Calculated properties

monoclinic yttrium niobate (space group P21) (-1% equibiaxial strain in (001)) was studied in rev-vdW-DF2, where its hole conductivity effective mass (directional harmonic mean) equals 1.706 mₑ.
Within PBE, orthorhombic NbLu3O7 (space group Cmmm) (remark: doubtful) is found to have a hole conductivity effective mass (directional harmonic mean) of 1.531 mₑ.
orthorhombic ScAuF4 (space group Cmmm) was studied in r2SCAN+D3(BJ) (remark: doubtful), where its hole conductivity effective mass (directional harmonic mean) equals 2.322 mₑ.
cubic perovskite lead titanate (P = 4 GPa) was studied in GLLB-SC, where its hole conductivity effective mass (directional harmonic mean) equals 0.523 mₑ.
Within LDA, tetragonal ordered PbZr0.5Ti0.5O3 (space group P4mm) (+2.4% equibiaxial strain in (001)) is found to have a hole conductivity effective mass (directional harmonic mean) of 0.533 mₑ.
Within r2SCAN, orthorhombic SnZr2Ba3O9 (space group Cmmm) (P = 10 GPa) (remark: doubtful) is found to have a hole conductivity effective mass (directional harmonic mean) of 1.181 mₑ.
tetragonal Ge2ZrSiO6 (space group P4/mmm) was studied in LDA, where its hole conductivity effective mass (directional harmonic mean) equals 1.492 mₑ.
monoclinic ordered In0.75Al0.25N (space group Pm) (-0.75% equibiaxial strain in (100)) was studied in optB88-vdW, where its hole conductivity effective mass (directional harmonic mean) equals 0.186 mₑ.
half-Heusler ScNiSb (space group F-43m) was studied in PBE (remark: doubtful: the gap is so narrow that the bands may be inverted), where its hole conductivity effective mass (directional harmonic mean) equals 0.354 mₑ.
tetragonal Hf2Sr3O7 (space group I4/mmm) (lattice parameters set to Sr3Ti2O7 values) was studied in r2SCAN (remark: doubtful), where its hole conductivity effective mass (directional harmonic mean) equals 0.749 mₑ.
orthorhombic germanium monosulfide (space group Cmcm) was studied in LDA, where its hole conductivity effective mass (directional harmonic mean) equals 0.124 mₑ. Experimentally, GeS (orthorhombic layered, Pnma) has a hole mass of 1.59 m_e (along b, 77 K, ARPES).
Within PBE, monoclinic GeSi2O6 (space group C2) (uniaxial ε_[001] = +1.5%, ε⊥ = 0) (remark: doubtful) is found to have a hole conductivity effective mass (directional harmonic mean) of 3.889 mₑ.
Within LDA, orthorhombic In2Sc2YN5 (space group Imm2) (remark: doubtful) is found to have a hole conductivity effective mass (directional harmonic mean) of 0.369 mₑ.
Within PBE, an isolated sheet of BiSbSe3 (remark: doubtful) is found to have a hole conductivity effective mass (directional harmonic mean) of 0.617 mₑ.
Within r2SCAN, HfSi3C4 (space group P3m1) (at 15 GPa) is found to have a hole conductivity effective mass (directional harmonic mean) of 2.401 mₑ.
trigonal PtSnS4 (space group P-3m1) (+1% equibiaxial strain in (0001)) was studied in PBE+D3(BJ) (remark: doubtful), where its hole conductivity effective mass (directional harmonic mean) equals 1.150 mₑ.
Ca2BiTaO6 (space group Pmm2) was studied in PBE (remark: doubtful), where its hole conductivity effective mass (directional harmonic mean) equals 1.226 mₑ.
monoclinic AlBiS3 (space group P21/m) was studied in AM05, where its hole conductivity effective mass (directional harmonic mean) equals 0.477 mₑ.
Within PBEsol, tetragonal ordered Sc0.25Ga0.25Al0.5N (space group P-42m) (+1.5% shear, axes [001] and [100]) (remark: doubtful) is found to have a hole conductivity effective mass (directional harmonic mean) of 2.381 mₑ.
MgSn3Zn2O6 (space group P3m1) was studied in PBE, where its hole conductivity effective mass (directional harmonic mean) equals 1.419 mₑ.
GeSn3O4 (space group P4mm) was studied in LDA, where its hole conductivity effective mass (directional harmonic mean) equals 1.785 mₑ.
Within PBE, monoclinic Sc3InO6 (space group Pm) (P = 2 GPa) (remark: doubtful) is found to have a hole conductivity effective mass (directional harmonic mean) of 1.298 mₑ.
Within PBEsol, GeSnSi4N8 (space group P1) (-1.2% uniaxial strain along [100]) (remark: doubtful) is found to have a hole conductivity effective mass (directional harmonic mean) of 1.237 mₑ.
Within PBEsol+D3(BJ), tetragonal InCaRbP2 (space group P-4m2) (remark: doubtful) is found to have a hole conductivity effective mass (directional harmonic mean) of 3.442 mₑ.